First-principles data

Compound, Space group, System, Method, Remark, Result, measured
SnO₂, -, "2D sheet, in-plane uniaxial ε = +2%, ⊥ shortest lattice translation", vdW-DF2, -, ionization potential 8.55 eV, -
Sb₂SeTe₂, -, 2D sheet, RPBE, -, EA 4.25 eV, -
CuC₂N₂S₂, P1̄, (010) plane strained biaxially by -1%, PBE+D3(BJ), -, lattice parameter a 3.777 angstrom; b 5.534 angstrom; lattice parameter c 5.926 angstrom; density 2.588 g/cm3; mean nearest-neighbour distance 1.408 angstrom; min. C–1NN distance 1.182 angstrom, "CuC2N2S2 (triclinic chain structure, P-1): a = 3.916, b = 5.656, c = 6.068 Å (295 K, synchrotron powder XRD, on the paper's own axes); unstrained CuC2N2S2 (P-1): density 2.356 g/cm³"
NaLaZr₂O₆, Cm, -, DFT-PBEsol, doubtful, electron effective mass 0.78 m_0, -
MgZn6O7, Imm2, "+3% biaxial strain in the (001) plane, other dimensions held", rigid-ion Morse (force field), -, energy difference ΔE with respect to the unstrained lattice 18.32 meV/atom; mean in-plane stress (negative in compression) 7.758 GPa, -
LiScN₂Cl₂, P2₁/c, -, DFT-PBEsol, -, E_form -1.18 eV per atom, -
B2 CoFe, Pm-3m, -, DFT-PBEsol, -, mean carrier speed at the Fermi energy 3.691 10⁵ m/s; largest local magnetic moment (spin contribution) 2.722 μ_B; energy relative to the CuPt-type phase -106.1 meV/atom, "ordered moment 3 μB (B2, for Fe, ordered alloy, approximate value, polarised neutron diffraction)"
HfSTe, -, "2D sheet, in-plane εxx = εyy = +1.2%", PET-MAD-S 1.6 (machine-learned potential), -, lowest ω_opt(Γ) (< 0 if imaginary) 94.95 1/cm, -
ordered Hf₀.₅Zr₀.₅Se₂, I4̄m2, "+3% [001] uniaxial strain, lateral dimensions fixed", PET-OMat-S+D3(BJ) (machine-learned potential), -, energy difference ΔE with respect to the unstrained lattice 2.917 meV/atom; stress along the uniaxial loading direction (positive for tension) 1.238 GPa, -
CrTiN₂, P4/mmm, -, DFT-PBEsol, -, average DOS within approximately ±0.2 eV of the Fermi level 0.394 states/eV per atom; mean carrier speed at the Fermi energy 4.922 10⁵ m/s; spin polarisation of the electronic states near the Fermi level 3.06 %; largest local magnetic moment (spin contribution) 2.288 μ_B, -
SnTeO₄, Cmmm, -, MACE-MPA-0+D3(BJ) (machine-learned potential), -, E_form -1.47 eV per atom, -
PbGeAs₂, R3m, -, PBE+D3(BJ), -, average DOS within approximately ±0.2 eV of the Fermi level 0.164 states/eV per atom; mean carrier speed at the Fermi energy 3.474 10⁵ m/s, -